First-principles data

Sc2O3 [R-3c], on the lattice of In2O3 by HSEsol → calculated energy gap 5.61 eV; vs measured: unstrained Sc2O3 (Ia-3): optical gap 5.65 eV (polycrystal, Tauc analysis of the UV absorption edge)
SrBiO2Cl [Cmcm] by HSE06 → calculated energy gap 4.54 eV; vs measured: band gap 3.5 eV (powder)
Hg5Se4Te [I-4m2] by HSE06 → calculated energy gap 0.00 eV
Ba2H3NO6 [P-62m] by HSE06@PBE → calculated energy gap 4.49 eV
PbZrO3 (PZO) [Amm2] by HSE06 → calculated energy gap 3.71 eV
Sn2Ge3SiN8 [Cm], biaxially strained by +1% in the (001) plane by vdW-DF-cx → calculated energy gap 1.07 eV
SbZn3 [Pm-3m] by r2SCAN+rVV10 → calculated energy gap 0.00 eV
zinc blende gallium phosphide [F-43m] by PBE+SOC → calculated energy gap 1.56 eV; vs measured: band gap 2.27 eV (zincblende, 300 K)